Task: estimate the LAK result for cubic intermetallic LiZrCu4 (F-43m).
Answer: density of states within about 0.2 eV of the Fermi energy 0.543 states/eV per atom

Task: estimate the N12 result for orthorhombic intermetallic LaPd2Al (Pmmn) (remark: doubtful).
Answer: density of states within about 0.2 eV of the Fermi energy 0.625 states/eV per atom

Q: What does PBEsol give for hexagonal intermetallic BaGa5 (P6/mmm)?
A: The density of states within about 0.2 eV of the Fermi energy is 0.473 states/eV per atom, the direction-averaged Drude plasma frequency is 6.040 eV, the intraband plasma frequency ω_p (E ∥ ab) is 7.013 eV, the unscreened plasma frequency along c is 3.325 eV, the ρ × λ (directional average) is 11.79 10⁻¹⁶ Ω m² and the (ρλ)_ab is 9.242 10⁻¹⁶ Ω m².

Task: estimate the WC result for hexagonal intermetallic Ni3InSn2 (P6/mmm) (+1.5% isotropic strain within the (0001) plane).
Answer: density of states within about 0.2 eV of the Fermi energy 0.375 states/eV per atom

As measured, FeSi (P213) has a shear modulus of 116.5 GPa (ultrasonic interferometry with synchrotron X-rays) and a Young's modulus of 312 GPa (polycrystal, 273 K, flexural resonance).
Task: estimate the r²SCAN result for CsCl-type FeSi.
Answer: density of states within about 0.2 eV of the Fermi energy 0.298 states/eV per atom, Hill-averaged shear modulus G_H 131.2 GPa, Hill Young's modulus E_H 338.9 GPa, elastic constant C11 495.6 GPa, elastic constant C12 158.3 GPa and elastic constant C44 110.8 GPa

Q: What does OFR2 give for Sr2AuAl7 (P-4m2)?
A: The density of states within about 0.2 eV of the Fermi energy is 0.232 states/eV per atom.

Task: estimate the r²SCAN result for antiperovskite La3InO.
Answer: density of states within about 0.2 eV of the Fermi energy 0.582 states/eV per atom, Hill-averaged shear modulus G_H 40.18 GPa, Hill Young's modulus E_H 101.2 GPa, elastic constant C11 128.0 GPa, elastic constant C12 41.48 GPa and elastic constant C44 38.26 GPa

Task: estimate the PBEsol result for tetragonal titanium gold nickel boride Ti2Au4Ni2B (I4/mmm).
Answer: density of states within about 0.2 eV of the Fermi energy 1.227 states/eV per atom, spin polarisation near the Fermi level 20.22 % and largest single-site spin moment (m_max) 0.495 μB

Q: What does BEEF-vdW give for trigonal Pd3TeSe5 (P3m1)?
A: The density of states within about 0.2 eV of the Fermi energy is 0.476 states/eV per atom.

Task: estimate the r²SCAN result for Ga3AlN3As (Pm) (+2.4% biaxial strain in the (001) plane, other dimensions held).
Answer: density of states within about 0.2 eV of the Fermi energy 0.036 states/eV per atom, strain energy E_s 16.16 meV/atom and average in-plane stress (tensile positive) 7.577 GPa

Q: What does PBEsol+SOC give for hexagonal intermetallic SrLi2Al3 (P6/mmm)?
A: The density of states within about 0.2 eV of the Fermi energy is 0.418 states/eV per atom.

Q: What does optB88-vdW give for orthorhombic nickel palladium sulfide Ni2PdS4 (Cmmm)?
A: The density of states within about 0.2 eV of the Fermi energy is 0.556 states/eV per atom.

Q: What does r²SCAN give for NbRu2Al (Fm-3m) (+1.5% uniaxial strain along [111], other dimensions held)?
A: The density of states within about 0.2 eV of the Fermi energy is 0.042 states/eV per atom, the strain energy E_s is 4.136 meV/atom and the uniaxial tensile stress (negative in compression) is 5.944 GPa.

Task: estimate the LDA result for orthorhombic intermetallic LaPd4Au (Cmmm) (with the lattice vectors of LaPd4Cu).
Answer: density of states within about 0.2 eV of the Fermi energy 0.588 states/eV per atom

Task: estimate the r²SCAN result for NbIrCo2 (P4/mmm) (-1.6% biaxial strain in the (110) plane).
Answer: density of states within about 0.2 eV of the Fermi energy 0.653 states/eV per atom, average Fermi velocity 3.572 10⁵ m/s, direction-averaged Drude plasma frequency 4.767 eV, ρ × λ (directional average) 10.53 10⁻¹⁶ Ω m², strain energy E_s 12.20 meV/atom and average in-plane stress (tensile positive) -9.671 GPa

Q: What does r²SCAN give for TiRh2Cu (P4/mmm)?
A: The density of states within about 0.2 eV of the Fermi energy is 0.892 states/eV per atom, the average Fermi velocity is 2.793 10⁵ m/s, the direction-averaged Drude plasma frequency is 4.018 eV, the intraband plasma frequency ω_p (E ∥ ab) is 4.332 eV, the unscreened plasma frequency along c is 3.302 eV and the ρ × λ (directional average) is 9.638 10⁻¹⁶ Ω m².

Q: What does HSE06 give for Al3B2N4Sb (R3m)?
A: The density of states within about 0.2 eV of the Fermi energy is 0.063 states/eV per atom.

Task: estimate the HLE17 result for rhombohedral In3Ga2P3Bi2 (R3m).
Answer: density of states within about 0.2 eV of the Fermi energy 0.212 states/eV per atom

Q: What does MS0 give for hexagonal intermetallic ZrCu2Ga (P6_3/mmc) (with the lattice vectors of ZrCu2Sn)?
A: The density of states within about 0.2 eV of the Fermi energy is 0.489 states/eV per atom.

Task: estimate the r²SCAN result for LaLuZrGa2 (I-4m2) (at 4 GPa).
Answer: density of states within about 0.2 eV of the Fermi energy 0.942 states/eV per atom

Q: What does PBEsol give for tetragonal intermetallic Au2InSn3 (P-4m2)?
A: The density of states within about 0.2 eV of the Fermi energy is 0.373 states/eV per atom, the direction-averaged Drude plasma frequency is 5.991 eV, the intraband plasma frequency ω_p (E ∥ ab) is 5.824 eV, the unscreened plasma frequency along c is 6.312 eV, the ρ × λ (directional average) is 13.45 10⁻¹⁶ Ω m² and the (ρλ)_ab is 13.87 10⁻¹⁶ Ω m².

Q: What does PBEsol give for TaAs2 (P6222) (at 10 GPa)?
A: The density of states within about 0.2 eV of the Fermi energy is 0.487 states/eV per atom.

Q: What does PBEsol give for hexagonal intermetallic Cu3Sn (P6_3/mmc) ([1-100]–[11-20] shear strain: +2.25%)?
A: The density of states within about 0.2 eV of the Fermi energy is 0.283 states/eV per atom, the strain energy E_s is 0.336 meV/atom and the shear stress τ is 0.450 GPa.

Task: estimate the LDA result for monoclinic intermetallic V4Ni (C2/m) ((001) plane strained biaxially by +3%, remaining dimensions unchanged).
Answer: density of states within about 0.2 eV of the Fermi energy 1.157 states/eV per atom